Simulation summary

compound	space group	case	theory	remark	volume per atom [Å³ per atom]	measured
UNi2Sn	Fm-3m	-	PBEsol	-	16	volume 17.05 Å³/atom (diffraction)
triclinic C10H6Cl2N4	P-1, triclinic	-	r2SCAN+D4	-	12	-
rhombohedral LaTlSeTe	R3m, rhombohedral	-	TPSS	-	35	-
orthorhombic Ga2Al2B3N7	Imm2, orthorhombic	-	SevenNet-0 (machine-learned potential)	-	9	-
orthorhombic SrCaZnP2	Cmc2_1, orthorhombic	(001) biaxial strain, ε = -1%	r2SCAN	-	23	-
tetragonal Ni3AgIn4	P4/mmm, tetragonal	P4/mmm-ordered, unlike-pair fraction 33%	r2SCAN	-	16	-
hexagonal Ta6SiC2	P-6, hexagonal	-	PET-MAD-S 1.6 (machine-learned potential)	-	14	-
tetragonal Ag3Sn2Sb	P4/mmm, tetragonal	-	PBEsol	-	21	-
Pb2AlTaO6	P4/mmm	P4/mmm order with 33% unlike pairs	PBEsol	-	12	-
MnCoGe	P63/mmc	-2.25% uniaxial strain along [11-20]	HSE06	doubtful	13	-
trigonal GaAl2N2As	P3m1, trigonal	-	r2SCAN	-	14	-
tetragonal SrRu2Ga2	I4/mmm, tetragonal	-	TM	-	19	-
trigonal ordered Mg0.25Hg0.75S0.625Se0.375	P3m1, trigonal	-	r2SCAN	-	27	-
BeCd6S7	R3	-	PET-OMAD-S+D3(BJ) (machine-learned potential)	-	22	-
orthorhombic Ta5Ga6	Cmmm, orthorhombic	at p = 5 GPa	N12	-	16	-
M-type lutetium tantalate	C2/c, monoclinic	(100) biaxial strain, ε = -1%	HSE06	-	12	unstrained LuTaO4 (P2/c): volume 11.92 Å³/atom (diffraction)
triclinic C8H14O4	P1, triclinic	at p = 0.5 GPa	rVV10	-	8	C8H14O4 (P1) at ambient pressure: volume 8.53 Å³/atom (296 K, diffraction)
monoclinic C5H8O3	C2/c, monoclinic	-	HSE06+D3	-	9	volume 8.71 Å³/atom (100 K, diffraction)
NbTe2	Pa-3	-	rev-vdW-DF2	-	27	NbTe2 (C2/m): volume 26.20 Å³/atom (diffraction)
monoclinic V2Te	C2/m, monoclinic	-	PET-OMat-S (machine-learned potential)	-	18	-
C7H13Cl2N	P212121	at 1 GPa	PBEsol+D3	-	8	C7H13Cl2N (P212121) at ambient pressure: volume 9.96 Å³/atom (293 K, diffraction)
monoclinic Ti3Ta2N4	C2/m, monoclinic	at p = 4 GPa	HSE06	-	11	-
2H-InAgO2	P63/mmc	-	PET-MAD-S 1.6 (machine-learned potential)	-	15	InAgO2 (R-3m): volume 14.63 Å³/atom (diffraction)
cubic nickel monoaluminide (NiAl)	P2_13, cubic	-	MS2	-	12	NiAl (Pm-3m): volume 11.96 Å³/atom (diffraction)
tetragonal SrAu4Sb4	I4/m, tetragonal	-	HSE06	-	28	-
CrPtGa	P3m1	-	PBEsol	doubtful	14	-
tetragonal Pb3SnTi2O9	P4/mmm, tetragonal	at p = 1.5 GPa	r2SCAN	-	13	-
orthorhombic Mn4P2O9	Pnma, orthorhombic	-	r2SCAN	-	13	-
orthorhombic Ga2B3N4As	Imm2, orthorhombic	-	rev-vdW-DF2	-	10	-
rhombohedral YInCO	R-3m, rhombohedral	-	r2SCAN	-	16	-
tetragonal BaZnGa2In	I-4m2, tetragonal	-	SOGGA	-	23	-
tetragonal Sr2Pd4ZnGe3	P-4m2, tetragonal	-	PBEsol	-	19	-